Calculations on Zn2PbSe4 (I-42m) with MS1 yield a computed band gap of 0.54 eV.
Calculations on C1 Cr4 Cu2 N1 (Pmm2, #25) (under uniaxial strain of +0.75% in the [001] direction) with DFT (r2SCAN) (remark: doubtful) yield a density of states within about 0.2 eV of the Fermi level of 0.703 states/eV per atom, a spin polarisation near the Fermi level of -14.34 % and a largest spin moment on one atom of 2.450 μB.
Calculations on Cu2 La1 Mg1 (Fm-3m, #225) with hybrid DFT (HSE06) (remark: doubtful: it includes the strain energy of another functional's geometry) yield an energy of formation of -0.16 eV per atom.
With hybrid DFT (HSE06), we obtain for Ge1 Pd1 Pt1 Si1 (P4mm, #99) an elastic constant C33 of 355.5 GPa, an elastic constant C44 of 84.29 GPa, a Poisson's ratio (Hill average) of 0.324, a longitudinal speed of sound in a polycrystal of 4.785 km/s, a transverse speed of sound in a polycrystal of 2.439 km/s and an elastic Debye temperature of 330.2 K.
Calculations on Au1 F5 Hg1 (C2/m, #12) with DFT (PBEsol) yield a computed band gap of 0.00 eV.
With hybrid DFT (HSE06), we obtain for Ag2 Se2 Sn1 Te1 (Cmc21, #36) (pressure: 1.5 GPa) a computed smallest direct gap of 0.877 eV.
Calculations on Pb4 Se3 Sr1 Te2 (Cm, #8) (in the unit cell of CaPb4Te2Se3) with hybrid DFT (HSE06) yield a computed band gap of 1.49 eV.
Calculations on Ba2 Cu1 Ni3 P8 (P-4m2, #115) with PBEsol+DMFT yield a computed band gap of 0.00 eV.
With DFT (PBEsol), we obtain for Ca2 Co1 O2 S2 Zn1 (P3m1, #156) a largest spin moment on one atom of 2.123 μB.
Calculations on Mn3 Pd1 Sn4 Y2 (P-4m2, #115) with DFT (r2SCAN) yield a bulk modulus of 62 GPa.
With r²SCAN+D3(BJ), we obtain for C5H5NTe3 (P-1, #2) (pressure: 1.5 GPa) a volume of 13.4 Å³ per atom.
With PET-OMat-S (machine-learned potential), we obtain for O4 Sr1 V2 (Cmcm, #63) a volume of 11.9 Å³ per atom.
With mBEEF, we obtain for Hf4AgIn3 (I4/mmm) (+1% biaxial strain in the (100) plane) a density of states within about 0.2 eV of the Fermi level of 0.726 states/eV per atom.
Calculations on Cs1 S2 Sc1 (R-3m, #166) with DFT (r2SCAN) yield an energy of formation of -1.97 eV per atom.
Experiment gives Ta2O5 (Amm2) a band gap of 4.0 eV (powder, diffuse reflectance). Calculations on B-Ta2O5 (C2/c, #15) with hybrid DFT (HSE06) yield a computed band gap of 4.64 eV.
Calculations on Al2 O6 Pb1 Zr1 (R3, #146) (ordered R3 structure with 54% unlike-atom pairs) with DFT (PBEsol) yield an energy of formation of -2.71 eV per atom.
Calculations on Hg1 Mg2 Se2 Te1 (Cm, #8) with optB88-vdW yield a computed band gap of 1.20 eV.
With DFT (PBEsol), we obtain for Bi2 Fe1 O6 Ti1 (R-3, #148) ((0001) plane strained biaxially by +1.5%) a density of states within about 0.2 eV of the Fermi level of 0.301 states/eV per atom, a spin polarisation near the Fermi level of -99.95 %, a largest spin moment on one atom of 3.572 μB, an energy relative to the unstrained cell of 3.980 meV/atom and a mean in-plane stress, positive in tension of 4.078 GPa.
With SevenNet-l3i5 (machine-learned potential), we obtain for C1 In1 Nb1 Ta1 (P-3m1, #164) a lowest optical phonon at the zone centre (negative if imaginary) of 42.08 cm⁻¹.
With DFT (PBEsol), we obtain for O7 P2 Sn2 (P21/c, #14) (in the unit cell of Cu2P2O7) a computed smallest direct gap of 2.469 eV.
Calculations on Ge1 Hg1 Sr2 (Fm-3m, #225) with DFT (PBEsol) (remark: doubtful) yield an extinction coefficient at 589 nm of 3.773 and an extinction coefficient at 193 nm of 1.589.
With MACE-MPA-0 (machine-learned potential), we obtain for Co2 Hg1 Rh1 Sc4 (R-3m, #166) ((0001) plane strained biaxially by +1.2%) an energy relative to the unstrained cell of 2.242 meV/atom and a mean in-plane stress, positive in tension of 1.719 GPa.
With PET-OMat-S (machine-learned potential), we obtain for Fe3 Mn1 Pt1 (I4mm, #107) an elastic constant C44 of 94.77 GPa, a Poisson's ratio (Hill average) of 0.305, a longitudinal speed of sound in a polycrystal of 4.314 km/s, a transverse speed of sound in a polycrystal of 2.286 km/s and an elastic Debye temperature of 324.5 K.
With optB88-vdW, we obtain for Pb3O4 (P42/mbc) (remark: doubtful) a hole mass (harmonic mean over directions) of 1.138 m_e.
With DFT (r2SCAN), we obtain for As1 In3 P2 (I4/mmm, #139) a lattice constant a of 3.927 Å, a lattice constant c of 16.74 Å, a density of 6.193 g/cm³ and a mean distance to the nearest neighbour of 2.743 Å.
Calculations on ordered HfSnS2.5Se1.5 (Pm, #6) with r²SCAN+D3(BJ) yield an energy of formation of -1.09 eV per atom.
Calculations on Co5 Ni1 (Cmmm, #65) (under uniaxial strain of +1.6% in the [100] direction) with DFT (LDA) yield a density of states within about 0.2 eV of the Fermi level of 1.187 states/eV per atom, a spin polarisation near the Fermi level of -70.97 % and a largest spin moment on one atom of 1.606 μB.
With hybrid DFT (HSE06), we obtain for La1 O3 Y1 (Pm-3m, #221) a density of 5.845 g/cm³, a mean distance to the nearest neighbour of 2.317 Å, a lattice constant a of 4.279 Å and a mean distance from the Y site to its 6 nearest neighbours of 2.140 Å.
With PET-MAD-S 1.6 (machine-learned potential), we obtain for B2 In2 N5 Sc1 (Cm, #8) (remark: without LO-TO splitting) a top optical phonon of 1025 cm⁻¹.
Calculations on Ba1 Bi2 Ti1 (Cmcm, #63) with DFT (r2SCAN) yield a density of 7.376 g/cm³, a mean distance to the nearest neighbour of 2.968 Å, a lattice constant a of 4.981 Å, a lattice constant b of 19.37 Å, a lattice constant c of 5.630 Å and a mean distance from the Bi site to its first shell of neighbours of 2.806 Å.
With DFT (r2SCAN), we obtain for CdHgSTe (P3m1) (+1.5% biaxial strain in the (11-20) plane) a volume of 30.8 Å³ per atom.
With MACE-MPA-0 (machine-learned potential), we obtain for Ca1 Fe1 Os1 P2 (I-4m2, #119) a lowest optical phonon at the zone centre (negative if imaginary) of 133.6 cm⁻¹.